| Formula | Space group | System | Theory | Remark | Volume [Å3/atom] | observed |
|---|---|---|---|---|---|---|
| monoclinic Ga3AlP2N2 | Pm, #6 | - | HSE06 hybrid DFT | - | 15.3 | - |
| hexagonal Co6ZnGaPb4 intermetallic | P6/mmm, #191 | - | HSE06 hybrid DFT | doubtful: the cell isn't fully relaxed | 19.1 | - |
| cubic Rb3SeO4F | P-43m, #215 | - | r2SCAN meta-GGA | - | 21.3 | - |
| Li4Si2SeS5 | P1 | - | SevenNet-l3i5 (machine-learned potential) | - | 20.7 | - |
| rhombohedral calcium zirconium lead oxide Ca2ZrPbO6 | R3, #146 | - | MS-PBEl | - | 14.1 | - |
| tetragonal AgAl7 intermetallic | P4/mmm, #123 | - | DFT-LDA | - | 15.9 | - |
| InAl3As2Sb2 | R3m | at 3 GPa | r2SCAN meta-GGA | - | 26.3 | - |
| rhombohedral magnesium cadmium zinc oxide MgCd2Zn2O5 | R3m, #160 | ε_biax = -2% in the (10-10) plane | HISS | - | 13.1 | - |
| InTaO4 | I41/a | - | HSE06 hybrid DFT | - | 11.4 | InTaO4 (P2/c): volume 11.98 Å³/atom (diffraction) |
| hexagonal titanium zinc telluride Ti6ZnTe2 | P-62m, #189 | - | PET-OMAD-S (machine-learned potential) | - | 17.4 | - |
| 4H-Ag | P63/mmc | +1.2% uniaxial strain along [11-20] | HISS | - | 17.8 | unstrained Ag (P63/mmc): volume 18.04 Å³/atom (diffraction) |
| trigonal magnesium zinc oxide MgZn2O3 | P3m1, #156 | ε_biax = +2% in the (0001) plane | optB88-vdW | - | 12.5 | - |
| trigonal K3NaMoWO8 | P3m1, #156 | -0.5% strain applied along the [11-20] axis | HSE06 hybrid DFT | - | 17.6 | - |
| trigonal AlNbMo4 intermetallic | P-3m1, #164 | - | HSEsol | - | 15.4 | - |
| monoclinic Zr2As2O | C2/m, #12 | - | r2SCAN meta-GGA | - | 20.0 | - |
| InB3N4 | P-43m | - | DFT (PBEsol) | - | 8.0 | - |
| Ta2S5 | Cmmm | - | HSE06 hybrid DFT | - | 24.9 | - |
| trigonal AcCuSeO6 | P312, #149 | - | mBEEF | - | 13.0 | - |
| monoclinic Ag2B2TeSe3 | C2, #5 | - | HSE06 hybrid DFT | - | 20.2 | - |
| RbLiGeF6 | P312 | - | r2SCAN+D3(BJ)-ATM | - | 15.2 | - |
| cubic TiHfZn4 intermetallic | F-43m, #216 | - | HSE06 hybrid DFT | - | 15.9 | - |
| tetragonal CuSiP2 | I-42d, #122 | - | DFT (PBEsol) | - | 17.5 | - |
| InAl5As3Sb3 | P3m1 | -1.5% biaxial strain in the (11-20) plane | DFT-LDA | - | 25.7 | - |
| Z-phase TaCrN | P4/nmm, #129 | - | DFT (PBEsol) | - | 10.9 | - |
| tetragonal RaNaSF | P4/nmm, #129 | - | r2SCAN meta-GGA | - | 23.9 | - |
| orthorhombic tantalum vanadium nitride TaVN2 | Cmc21, #36 | - | HSEsol | - | 9.4 | - |
| W2CoCu | Pmm2 | - | r2SCAN meta-GGA | - | 13.2 | - |
| K2AuBi | Cmcm | - | DFT-LDA | - | 31.8 | - |
| orthorhombic BaZnAgSnGe | Imm2, #44 | - | r2SCAN meta-GGA | - | 24.4 | - |
| tetragonal rhodium arsenide Rh3As2 | P-4m2, #115 | - | HSE06 hybrid DFT | - | 15.1 | - |
| orthorhombic Mn4CN | Fdd2, #43 | - | HSE06 hybrid DFT | doubtful | 12.0 | - |
| trigonal strontium magnesium antimonide SrMg2Sb2 | P-3m1, #164 | - | HSE06 hybrid DFT | - | 30.3 | volume 29.96 Å³/atom (diffraction) |